Simulation summary

r²SCAN run on MnPd4Sb in C2/m, no. 12 finished: atomic volume = 15.8 Å3/atom
r²SCAN run on Mn3Fe in Amm2 finished: atomic volume = 13.3 Å3/atom
r2SCAN+rVV10 run on LiLaSb2 in P4/nmm, no. 129 finished: atomic volume = 26.5 Å3/atom
r²SCAN run on Hf2MoIr in Fm-3m, no. 225 finished: atomic volume = 17.5 Å3/atom
r2SCAN+rVV10 run on BaGeS3 in C2/m, no. 12 finished: atomic volume = 25.8 Å3/atom
r2SCAN+U run on CoMnWO6 in P-31c, no. 163 finished: atomic volume = 10.5 Å3/atom
r2SCAN+rVV10 run on C8H8Br2N2OSTe in P-1, no. 2 finished: atomic volume = 12.6 Å3/atom [experiment: volume = 13.19 Å³/atom (173 K, diffraction)]
r²SCAN run on CaPtCu in Imma, no. 74 finished: atomic volume = 17.5 Å3/atom
r²SCAN run on Sc3Ir2Sn3 in P-62m finished: atomic volume = 19.8 Å3/atom
r2SCAN+rVV10 run on C5H7N3O3 in P21/c, no. 14 finished: atomic volume = 8.9 Å3/atom [experiment: volume = 9.42 Å³/atom (90 K, diffraction)]
r²SCAN run on Sr6Pd2Pt in Pnnm finished: atomic volume = 38.8 Å3/atom
r²SCAN run on CsCuZrS3 in Cmcm finished: atomic volume = 24.1 Å3/atom
r²SCAN run on K3IrF6 in P21/c, no. 14 finished: atomic volume = 16.9 Å3/atom
r2SCAN+rVV10 run on Sr2Te2S5 in P-1, no. 2 finished: atomic volume = 27.4 Å3/atom
r2SCAN+rVV10 run on InBi2 in I4/mmm, no. 139 finished: atomic volume = 30.3 Å3/atom
r²SCAN run on BaSr2IrO5 in Immm, no. 71 finished: atomic volume = 15.2 Å3/atom
r²SCAN run on La2Pd3Sb in P63/mmc, no. 194 finished: atomic volume = 24.2 Å3/atom
r²SCAN run on Hf3Pd2Zn7 in R-3m, no. 166 finished: atomic volume = 15.9 Å3/atom
r2SCAN+U+rVV10 run on CsMnSbCl6 in P312, no. 149 finished: atomic volume = 33.5 Å3/atom
r²SCAN run on scheelite-type RbTcO4 finished: atomic volume = 18.7 Å3/atom [experiment: volume = 18.70 Å³/atom (diffraction)]
r²SCAN run on NbMn2Ni9 in P4/mmm, no. 123 finished: atomic volume = 11.5 Å3/atom
r²SCAN run on Ca8Ag2Sn in C2/m, no. 12 finished: atomic volume = 33.0 Å3/atom
r²SCAN run on Mn5Al2SiB2 in P4/mbm, no. 127 finished: atomic volume = 10.7 Å3/atom
r2SCAN+rVV10 run on La6PtSe2S3 in C2/m finished: atomic volume = 26.7 Å3/atom
r²SCAN run on LiYbNb2O6F in I-4m2, no. 119 finished: atomic volume = 13.2 Å3/atom
r²SCAN run on YAgS2 in I41md, no. 109 finished: atomic volume = 22.0 Å3/atom
r²SCAN run on Ca2Pt4GaSn3 in P-4m2, no. 115 finished: atomic volume = 21.4 Å3/atom
r²SCAN run on Mg5Cu in P4/mmm finished: atomic volume = 20.1 Å3/atom
r2SCAN+rVV10 run on PbTiO3 in P21/m finished: atomic volume = 13.9 Å3/atom [experiment: PbTiO3 (P4mm): volume = 12.66 Å³/atom (90 K, diffraction)]
r2SCAN+U run on Pu2Cl3F in C2/m, no. 12 finished: atomic volume = 25.9 Å3/atom
r²SCAN run on TiCo2Pd in P4/mmm finished: atomic volume = 12.8 Å3/atom
r2SCAN+U run on CrAsO4 in Cmcm, no. 63 finished: atomic volume = 11.1 Å3/atom